Calculated properties

| Compound | Symmetry | Case | Functional | Calculated E_g [eV] | measured |
|---|---|---|---|---|---|
| VCr2Rh9 | P-3m1, No. 164 | - | PBEsol+SOC | 0.0 | - |
| wurtzite CdS | P63mc | -2.25% uniaxial strain along [1-100], other dimensions held | HSE06 | 2.2 | unstrained CdS (hexagonal, P63mc): band gap = 2.53 eV |
| β-cristobalite SiO2 | I-42d, No. 122 | - | evGW0@r2SCAN | 9.5 | SiO2 (phase not stated): band gap = 9.0 eV (indirect) |
| SeS | P1 | +3% biaxial strain in the (010) plane, other dimensions held | HSE06+D3 | 2.5 | - |
| GaTaO4 | F-43m, No. 216 | in the unit cell of GaVO4 | AM05 | 5.3 | unstrained GaTaO4 (P2/c): band gap = 4.61 eV (powder, diffuse reflectance) |
| LuAgOSe | P4/nmm, No. 129 | - | rMS-RPBEl | 1.1 | - |
| Sr2LaHfO6 | C2/m, No. 12 | - | LDA | 0.0 | - |
| RbKSb2S4 | C2, No. 5 | - | DD-RSH-CAM | 3.1 | - |